Computed values

Task: estimate the PBE result for Bi$_2$YLu (No. 166).
Answer: E$_{form}$ -0.82 eV/atom

Q: What does r2SCAN give for Ni$_7$B$_2$C (No. 36)?
A: The E$_{form}$ is -0.12 eV/atom.

Q: What does r²SCAN+rVV10 give for AuI$_2$Br (No. 2)?
A: The E$_{form}$ is -0.08 eV/atom.

Task: estimate the PBE result for MnBaSb$_2$ (No. 139).
Answer: E$_{form}$ -0.54 eV/atom

Q: What does PBE give for SnGaTi$_6$ (No. 164)?
A: The E$_{form}$ is -0.30 eV/atom.

Task: estimate the HSE06 result for CsSb(PO4)2 (P-3).
Answer: E$_{form}$ -2.09 eV/atom

Q: What does r2SCAN give for Li5Sn (Cmmm)?
A: The E$_{form}$ is -0.30 eV/atom.

When MoN (phase not stated) is measured, the formation enthalpy is -17 kcal/mol.
Task: estimate the r2SCAN result for MoN (R-3m).
Answer: E$_{form}$ -0.42 eV/atom

Task: estimate the r²SCAN+rVV10 result for Bi$_{25}$O$_{24}$Cl$_{27}$ (No. 8).
Answer: E$_{form}$ -1.46 eV/atom

Task: estimate the r2SCAN result for Cd$_4$Cu$_2$Ba$_3$Ge$_6$ (No. 139).
Answer: E$_{form}$ -0.40 eV/atom

In the lab, SnSe (Pnma) shows a formation enthalpy of -88.7 kJ/mol.
Task: estimate the r²SCAN+rVV10 result for SnSe (No. 36).
Answer: E$_{form}$ -0.47 eV/atom

Task: estimate the r²SCAN+rVV10 result for Al$_2$RaPo$_4$ (No. 66).
Answer: E$_{form}$ -0.76 eV/atom

Q: What does r2SCAN give for PtPdCo$_6$ (No. 194)?
A: The E$_{form}$ is -0.03 eV/atom.

Q: What does PBE give for LaPt2Si2 (I4/mmm)?
A: The E$_{form}$ is -1.06 eV/atom.

Task: estimate the PBE result for Au$_2$Ba$_2$O$_5$ (No. 84).
Answer: E$_{form}$ -1.37 eV/atom

Task: estimate the r²SCAN+rVV10 result for CrDyB$_4$ (No. 55).
Answer: E$_{form}$ -0.74 eV/atom

Q: What does PBE give for NbBaLiSe$_4$ (No. 82)?
A: The E$_{form}$ is -1.22 eV/atom.

Task: estimate the r2SCAN result for NaCsSiO$_3$ (No. 160).
Answer: E$_{form}$ -2.32 eV/atom

Task: estimate the r2SCAN result for Cu2MnSnTe4 (I-42m).
Answer: E$_{form}$ -0.27 eV/atom

Task: estimate the r2SCAN result for CrMgF$_6$ (No. 148).
Answer: E$_{form}$ -3.17 eV/atom

Q: What does r2SCAN give for K2Pt3Pb (P63/mmc)?
A: The E$_{form}$ is -0.22 eV/atom.

Q: What does r²SCAN+D4 give for HClO (No. 9)?
A: The E$_{form}$ is -0.42 eV/atom.

Task: estimate the HSEsol result for Cs2KTlCl6 (Fm-3m).
Answer: E$_{form}$ -1.64 eV/atom

Task: estimate the r²SCAN+rVV10 result for tetragonal CsAuCl3 perovskite (I4/mmm).
Answer: E$_{form}$ -1.32 eV/atom

Q: What does r2SCAN give for InCsCl$_3$ (No. 225)?
A: The E$_{form}$ is -1.73 eV/atom.

Task: estimate the r2SCAN result for Na5InS4 (I-42d).
Answer: E$_{form}$ -1.07 eV/atom

Measurements on SrF2 (fluorite, Fm-3m) find a formation enthalpy of -1217 kJ/mol.
Q: What does PBE0 give for SrF$_2$ (No. 129)?
A: The E$_{form}$ is -4.00 eV/atom.

In the lab, HfTiO4 (orthorhombic alpha-PbO2 type, disordered, Pbcn) shows a formation enthalpy of -2034 kJ/mol (powder, 298 K, oxide-melt solution calorimetry with tabulated oxide enthalpies).
Q: What does r2SCAN give for HfTiO4 (P2/c)?
A: The E$_{form}$ is -3.54 eV/atom.

Task: estimate the r2SCAN result for U$_5$As$_2$S$_3$ (No. 166).
Answer: E$_{form}$ -1.52 eV/atom

Q: What does r²SCAN+U give for MnNaCs$_2$Br$_6$ (No. 139)?
A: The E$_{form}$ is -1.57 eV/atom.

Q: What does r2SCAN give for CoTaGe (No. 216)?
A: The E$_{form}$ is -0.47 eV/atom.

In the lab, K2S2O7 (C2/c) shows a formation enthalpy of -1986.6 kJ/mol (298 K).
Task: estimate the PBE result for K2S2O7 (P1).
Answer: E$_{form}$ -1.65 eV/atom